- KNiRhCl6 (potassium nickel rhodium chloride) [P-31m]: r2SCAN meta-GGA (remark: doubtful: it includes the strain energy of another functional's geometry) formation energy -1.14 eV per atom
- CsSrSb [P63/mmc]: r2SCAN meta-GGA formation energy -0.89 eV per atom
- intermetallic BaMg2Au3 [P4/mmm]: AM05 (remark: doubtful: it includes the strain energy of another functional's geometry) formation energy -0.52 eV per atom
- Ba2Sc2O5 (barium scandium oxide) [C2/m]: r2SCAN meta-GGA formation energy -3.41 eV per atom
- Zr4NbC3N2 [R-3m]: r2SCAN meta-GGA formation energy -1.42 eV per atom
- W2MoS6 (tungsten molybdenum sulfide) [P-6m2]: PET-MAD-S 1.6 (machine-learned potential) (remark: doubtful: it includes the strain energy of another functional's geometry) formation energy -0.96 eV per atom
- Sr2ScBiSn2O9 [Cmmm]: HSE06 hybrid DFT (remark: doubtful: it includes the strain energy of another functional's geometry) formation energy -2.24 eV per atom
- Hf5S4 [I4/m]: PET-OMat-S (machine-learned potential) formation energy -1.11 eV per atom
- Mg3P2O8 [Cmce]: DFT (PBEsol) formation energy -2.68 eV per atom [expt.: Mg3P2O8 (P21/c): formation enthalpy = -3780 kJ/mol (powder, 298 K, tabulated thermochemical value)]
- PdSe (palladium selenide) [R-3m]: PET-OMat-S (machine-learned potential) (remark: doubtful: it includes the strain energy of another functional's geometry) formation energy -0.21 eV per atom
- intermetallic YVNi2Sn2 [R3m]: LAK (remark: doubtful: it includes the strain energy of another functional's geometry) formation energy -0.29 eV per atom
- Sc4S (scandium sulfide) [Cmce]: r2SCAN meta-GGA formation energy -0.76 eV per atom
- Y2NBi [P4/nmm]: HSE06 hybrid DFT (remark: doubtful: it includes the strain energy of another functional's geometry) formation energy -1.49 eV per atom
- GdLaO3 (gadolinium lanthanum oxide) [P6_3/mmc]: MACE-MPA-0 (machine-learned potential) formation energy -3.45 eV per atom
- Zr4NbC4 (zirconium niobium carbide) [I4/m]: WC (remark: doubtful: it includes the strain energy of another functional's geometry) formation energy -0.82 eV per atom
- Cs2CdS2 (cesium cadmium sulfide) [Ibam]: DFT-LDA (remark: doubtful: it includes the strain energy of another functional's geometry) formation energy -1.23 eV per atom
- YScRh2Te2 (yttrium scandium rhodium telluride) [P-4m2]: r2SCAN meta-GGA formation energy -1.22 eV per atom
- intermetallic TaW3Ir2 [Cmmm]: r2SCAN meta-GGA formation energy -0.20 eV per atom
- intermetallic CaInSn4 [Immm]: r2SCAN meta-GGA formation energy -0.21 eV per atom
- intermetallic Ni3CoInBi [P-6m2]: PET-OMat-S (machine-learned potential) formation energy 0.18 eV per atom
- intermetallic Mo2FePt9 [P4/mmm]: PET-OMat-S (machine-learned potential) formation energy -0.19 eV per atom
- Sn2VSe5Te [P3m1]: rev-vdW-DF2 formation energy -0.34 eV per atom
- NaPdSb (sodium palladium antimonide) [P6_3/mmc]: PET-OMat-S (machine-learned potential) formation energy -0.39 eV per atom
- HfZr2S2Se4 [P3m1]: DFT-LDA (remark: doubtful: it includes the strain energy of another functional's geometry) formation energy -1.45 eV per atom
- Hg2Mg4S2Te3Se [Cm]: DFT (PBEsol) formation energy -0.75 eV per atom
- intermetallic ZrNbMnFe [F-43m]: DFT (PBEsol) formation energy -0.15 eV per atom
- SnGe2SSe2 [Imm2]: DFT (PBEsol) formation energy -0.30 eV per atom
- intermetallic Ti2FeNi9 [P4/mmm]: r2SCAN+rVV10 (remark: doubtful: it includes the strain energy of another functional's geometry) formation energy -0.34 eV per atom
- intermetallic V7Ir [I4/mmm]: r2SCAN meta-GGA formation energy -0.31 eV per atom
- intermetallic MnFe8Co3Pt4 [P4mm]: HSE06 hybrid DFT (remark: doubtful: it includes the strain energy of another functional's geometry) formation energy -0.23 eV per atom
- intermetallic AuCu4Ni2 [P-1]: SCAN+rVV10 (remark: doubtful: it includes the strain energy of another functional's geometry) formation energy 0.02 eV per atom
- CuAl3As2S2 [P-4m2]: DFT (PBEsol) formation energy -0.60 eV per atom